DFT results

When Mg3HgZn4S8 (P3m1, #156) is calculated with PBEsol, the lowest optical phonon at the zone centre (negative if imaginary) is 21.43 cm⁻¹.

We ran PET-MAD-S 1.6 (machine-learned potential) on TlScF6 (R-3) and found that its volume is 15.3 Å³ per atom.

When Zr2ZnIn (I4/mmm, #139) is calculated with r2SCAN, the density of states within about 0.2 eV of the Fermi level is 0.714 states/eV per atom, the mean Fermi velocity is 4.200 10⁵ m/s, the Drude plasma energy (mean over directions) is 4.192 eV, the Drude plasma energy (in the basal plane) is 4.662 eV, the Drude plasma energy (along c) is 3.040 eV and the resistivity times mean free path, ρλ (mean over directions) is 12.89 10⁻¹⁶ Ω m².

When CoNi (R-3m) is calculated with r2SCAN, the density of states within about 0.2 eV of the Fermi level is 1.019 states/eV per atom, the mean Fermi velocity is 3.793 10⁵ m/s, the spin polarisation near the Fermi level is -73.60 % and the largest spin moment on one atom is 1.928 μB. In the lab, CoNi (Fm-3m) shows an ordered moment of 1.8 μB (for Co, neutron diffraction).

When KAgF6 (R-3m, #166) is calculated with r2SCAN, the static permittivity is 5.3.

We ran PBEsol+DMFT on ordered Hf0.5Ti0.5Si2 (C2/m, #12) and found that its largest lasting moment of a d shell in the paramagnet is 0.103 μB, its largest instantaneous moment of a d shell is 1.629 μB and its mass enhancement of the quasiparticles is 1.059.

When Ti4MoCu3 (P4/mmm, #123) is calculated with PBEsol+DMFT, the computed band gap is 0.00 eV.

When ScSeF (C2/m) (+0.75% biaxial strain in the (001) plane) is calculated with HSE06+D3, the lowest optical phonon at the zone centre (negative if imaginary) is 87.45 cm⁻¹.

We ran PBEsol on NaBaLaBr6 (P3) and found that its lowest optical phonon at the zone centre (negative if imaginary) is 51.75 cm⁻¹.

When RbAuC2 (P4/mmm, #123) (-4.5% axial strain along [001] at fixed cross-section) is calculated with r2SCAN (remark: without LO-TO splitting), the top optical phonon is 2206 cm⁻¹. Experiment gives unstrained RbAuC2 (P4/mmm) a highest zone-centre phonon of 1991 cm⁻¹ (powder, Raman).

We ran rigid-ion Morse (force field) on Mg5Zn2O7 (I4/mmm, #139) (at 2.5 GPa) and found that its volume is 9.3 Å³ per atom.

We ran r2SCAN+rVV10 on BaZnGa3 (I-4m2, #119) and found that its energy of formation is -0.47 eV per atom.

When Sr2SnO4 (Pbam) is calculated with r2SCAN, the lowest optical phonon at the zone centre (negative if imaginary) is 92.19 cm⁻¹, the mean lattice thermal conductivity at 300 K is 8.790 W/(m K) and the mean lattice thermal conductivity at 300 K with a single isotope of each element is 8.849 W/(m K).

We ran r2SCAN on RhGa (Pm-3m) (on the lattice of CoGa) and found that its mean distance to the nearest neighbour is 2.463 Å and its mean distance from the Rh site to its 8 nearest neighbours is 2.463 Å.

We ran PBEsol on CaAg2SiSe3S (P1, #1) (remark: doubtful: it relaxed to a cell whose proportions differ from the given one's by over 8%) and found that its computed band gap is 0.03 eV.

When TaZr2Mn (Immm) is calculated with MACE-MPA-0 (machine-learned potential), the energy of formation is 0.10 eV per atom.

When Ba3Y4O9 (R-3) is calculated with MACE-MPA-0+D3(BJ) (machine-learned potential), the volume is 17.3 Å³ per atom.

We ran r2SCAN on HfNb3Ti2N6 (P3m1, #156) and found that its density of states within about 0.4 eV of the Fermi level is 0.336 states/eV per atom.

We ran optB88-vdW on Sc3HfZr2Ni6 (C2/m, #12) ((001) in-plane biaxial strain of +2%, no out-of-plane cell relaxation) and found that its density of states within about 0.4 eV of the Fermi level is 0.904 states/eV per atom.

When Au2Cu (I4/mmm, #139) is calculated with LDA, the density of states within about 0.2 eV of the Fermi level is 0.262 states/eV per atom and the mean Fermi velocity is 10.71 10⁵ m/s.

We ran MVS on Ga5NP4 (R3m) (remark: doubtful: the gap is so narrow that the bands may be inverted) and found that its hole mass (harmonic mean over directions) is 0.272 m_e.

When NbMo5 (Cmmm) is calculated with r2SCAN, the density is 9.917 g/cm³, the mean distance to the nearest neighbour is 2.737 Å, the lattice constant a is 4.492 Å, the lattice constant b is 9.532 Å, the lattice constant c is 4.479 Å and the mean distance from the Nb site to its 8 nearest neighbours is 2.758 Å.

When CdB2SiO6 (R-3, #148) is calculated with LDA, the mean electronic relative permittivity is 3.509, the long-wavelength refractive index (mean over directions) is 1.873 and the birefringence (extraordinary less ordinary index) is -0.095.

When BaRuAs (P4/nmm, #129) (+2% (001) biaxial strain) is calculated with r2SCAN (remark: without LO-TO splitting), the top optical phonon is 251 cm⁻¹.

When ordered Sb2Te1.25S1.75 (Pm, #6) is calculated with HSE06+D3(BJ), the computed band gap is 0.92 eV.

When ruthenium diselenide (P42/mnm, #136) is calculated with PBEsol, the lowest optical phonon at the zone centre (negative if imaginary) is -54.25 cm⁻¹.

We ran r2SCAN on CsClF2 (C2/m) and found that its elastic Debye temperature is 107.7 K.

When ScSbSe3 (P21/m) (-2% uniaxial strain along [100]) is calculated with r2SCAN+D3(BJ), the energy relative to the unstrained cell is 2.442 meV/atom and the uniaxial stress, positive in tension is -1.496 GPa.

We ran PET-OMAD-S (machine-learned potential) on Na2CaHfTe4 (P2/m) (-2.4% biaxial strain in the (001) plane) and found that its lowest optical phonon at the zone centre (negative if imaginary) is 45.11 cm⁻¹.

We ran vdW-DF3-opt2 on InB2P2Sb (P3m1, #156) and found that its energy of formation is 0.24 eV per atom.

We ran r2SCAN on V2CN (Amm2, #38) and found that its volume is 9.5 Å³ per atom.

We ran AM05 on YGe (P21/m, #11) and found that its volume is 22.1 Å³ per atom.